| Compound | Space group | System | Theory | Cell volume per atom [Å^3/atom] | experiment |
|---|---|---|---|---|---|
| SrPbSnTiO6 | I-4 | - | SevenNet-l3i5 (machine-learned potential) | 13.2 | - |
| tetragonal ZrOS | P4/nmm | - | MACE-MPA-0 (machine-learned potential) | 13.9 | ZrOS (P213): volume 15.40 Å³/atom (diffraction) |
| SSeW | P3m1 | +0.8% biaxial strain parallel to (0001) | SevenNet-0+D3(BJ) (machine-learned potential) | 18.9 | - |
| MoSSe | P-3m1 | - | optB88-vdW | 19.8 | - |
| PbSnSeTe | P4/mmm | +1.5% uniaxial strain along [100] | r2SCAN meta-GGA | 31.2 | - |
| SiGe3 | P-4m2 | - | DFT (PBEsol) | 22.0 | - |
| ordered Sn0.4Ge0.3Si0.3 | R3m | - | GFN1-xTB (tight binding) | 26.9 | - |
| hexagonal gallium monophosphide | - | - | r2SCAN meta-GGA | 20.6 | GaP (F-43m): volume 20.24 Å³/atom (diffraction) |